- Co2TeO6 [P42/mnm]: PBE+U highest spin moment of any atom 3.050 μ_B
- AlCuIr [Pmmm, orthorhombic]: PBEsol density of electronic states g(E) within roughly 0.2 eV on either side of the Fermi level 0.362 states/eV per atom, average electron speed at the Fermi level 7.911 10⁵ m/s, isotropic shear modulus μ (Hill approximation) 61.70 GPa, aggregate Young's modulus Y (VRH) 163.9 GPa, Poisson's ratio (Hill) 0.328, aggregate compressional wave velocity V_P 4.975 km/s
- EuHfP2 [R-3m, rhombohedral], at 1.5 GPa: LDA+U average electron speed at the Fermi level 4.937 10⁵ m/s, highest spin moment of any atom 6.637 μ_B
- Fe6NiPd [P4/mmm, tetragonal], under biaxial strain of -3% in the (001) plane: PBEsol volume 11.7 Å³ per atom
- Na2CoSn2O6 [Fdd2]: PBE+U volume 16.8 Å³ per atom
- cubic lanthanum aluminum oxide, under biaxial strain of -2.4% in the (111) plane: PBEsol (remark: doubtful) orientationally averaged effective hole mass (harmonic average) 0.840 m_0
- Mo3Cr3Pb2 [R32]: PET-OMat-S (machine-learned potential) (remark: without LO-TO splitting) highest phonon wavenumber at q = 0 (without LO–TO splitting) 216 cm^-1
- Co7Fe [P4/mmm, tetragonal]: LDA density of electronic states g(E) within roughly 0.2 eV on either side of the Fermi level 1.258 states/eV per atom, spin polarization P close to the Fermi level -48.32 %, highest spin moment of any atom 2.366 μ_B
- CdSe (cadmium(II) selenide) [P3221, trigonal]: PBE+D3(BJ) volume 24.3 Å³ per atom; vs experiment: CdSe (P63mc): volume = 28.05 Å³/atom (diffraction)
- CGeSnZr [P3m1, trigonal]: PBEsol density of electronic states g(E) within roughly 0.2 eV on either side of the Fermi level 0.530 states/eV per atom, average electron speed at the Fermi level 3.554 10⁵ m/s
- AlNbW [P-6m2, hexagonal]: PBEsol (remark: without LO-TO splitting) highest phonon wavenumber at q = 0 (without LO–TO splitting) 261 cm^-1
- AlN (aluminium nitride), +2% uniaxial deformation along [11-20]: r²SCAN volume 10.5 Å³ per atom; vs experiment: unstrained AlN (P63mc): volume = 10.43 Å³/atom (diffraction)
- CrMn3O8 [C2/m], +0.8% uniaxial strain along [001]: PBE maximum distance from Cr to its first-shell neighbors 1.905 Å, mean ε_trans -0.348 %
- Mn2MoO7Si [Cm, monoclinic]: PBEsol volume 12.2 Å³ per atom
- Mo2NbSe8Ta, 2D sheet, uniaxially strained in-plane by -0.75%, normal to a shortest lattice vector: PBE length of lattice vector a 6.821 Å, lattice parameter b 11.72 Å, average nearest-neighbor distance ⟨d_NN⟩ 2.564 Å, distance between the outermost atomic planes 3.372 Å, minimum first-shell coordination distance d_min of Se 2.557 Å, maximum distance from Se to its first-shell neighbors 2.604 Å
- As2S4Sn [Pnma, orthorhombic]: PET-MAD-S 1.6 (machine-learned potential) isotropic shear modulus μ (Hill approximation) 8.27 GPa, aggregate Young's modulus Y (VRH) 21.17 GPa, Poisson's ratio (Hill) 0.279, aggregate compressional wave velocity V_P 2.620 km/s, transverse acoustic velocity v_T in polycrystalline form 1.450 km/s, θ_D from elastic constants 166.9 K
- CNTi2 [Cmmm, orthorhombic], shear strain of +3% between the [100] and [010] directions: LDA density of electronic states g(E) within roughly 0.4 eV on either side of the Fermi level 0.309 states/eV per atom
- trigonal elemental selenium [P3121, trigonal]: MACE-MPA-0+D3(BJ) (machine-learned potential) volume 28.7 Å³ per atom; vs experiment: volume = 27.26 Å³/atom (diffraction)
- Co2NiRuSi8 [P4/mmm, tetragonal]: GFN1-xTB (tight binding) (remark: doubtful: it relaxed to a cell whose proportions differ from the given one's by over 8%) isotropic shear modulus μ (Hill approximation) 29.97 GPa, aggregate Young's modulus Y (VRH) 83.59 GPa, elastic modulus C11 189.7 GPa, elastic modulus C12 112.9 GPa, elastic modulus C13 127.6 GPa, elastic modulus C33 126.8 GPa
- NNb4 [Pm-3m, cubic]: SevenNet-0 (machine-learned potential) softest optical mode frequency at q = 0 (negative if unstable) 96.30 cm^-1
- cubic strontium molybdenum trioxide, at 2 GPa: PET-OMat-S (machine-learned potential) volume 13.3 Å³ per atom
- AlGa4InN6 [Cm, monoclinic], -1% uniaxial deformation along [100]: LDA length of lattice vector a 11.69 Å, lattice parameter b 3.202 Å, unit cell dimension c 7.654 Å, mass density 6.064 g/cm3, average nearest-neighbor distance ⟨d_NN⟩ 1.924 Å, minimum first-shell coordination distance d_min of In 2.079 Å
- GdLiO2 [I41/amd, tetragonal]: PBE highest spin moment of any atom 6.889 μ_B
- GeSi4C5 [R3m]: PET-OMat-S (machine-learned potential) isotropic shear modulus μ (Hill approximation) 174.6 GPa, aggregate Young's modulus Y (VRH) 405.4 GPa, elastic modulus C11 452.9 GPa, elastic modulus C12 95.30 GPa, elastic modulus C13 48.79 GPa, elastic modulus C33 502.4 GPa
- Bi3Ge2SbTe8, 2D sheet: PBEsol electron affinity (EA) 4.23 eV
- CuLi2NaO2 [I4mm, tetragonal], under biaxial strain of -3% in the (001) plane: SevenNet-l3i5 (machine-learned potential) strain energy 6.644 meV/atom, half-trace of the in-plane stress tensor (compression negative) -3.018 GPa
- SnSb (tin antimonide) [P4/mmm, tetragonal], -0.75% uniaxial deformation along [110]: PBE+D3(BJ) volume 28.2 Å³ per atom; vs experiment: unstrained SnSb (Fm-3m): volume = 28.79 Å³/atom (diffraction)
- NbWMo2S8 [Pmm2], -3% biaxial strain in the (010) plane, other dimensions held: r²SCAN density of electronic states g(E) within roughly 0.4 eV on either side of the Fermi level 0.222 states/eV per atom
- Co2NbNi [P4/mmm, tetragonal]: PET-OMat-S (machine-learned potential) enthalpy of formation 0.09 eV/atom
- Co5Ir3 [Cmm2, orthorhombic]: PET-OMat-S (machine-learned potential) isotropic shear modulus μ (Hill approximation) 118.2 GPa, aggregate Young's modulus Y (VRH) 286.4 GPa, Poisson's ratio (Hill) 0.212, aggregate compressional wave velocity V_P 4.695 km/s, transverse acoustic velocity v_T in polycrystalline form 2.839 km/s, θ_D from elastic constants 404.4 K
- MoS4V, 2D sheet, uniaxially strained in-plane by -0.8%, normal to a shortest lattice vector: SevenNet-l3i5 (machine-learned potential) strain energy 0.555 meV/atom, σ_2D (uniaxial, tensile positive) -0.740 N/m
- TiNbMo2 [P2/m]: PBEsol density of electronic states g(E) within roughly 0.2 eV on either side of the Fermi level 1.135 states/eV per atom, average electron speed at the Fermi level 3.896 10⁵ m/s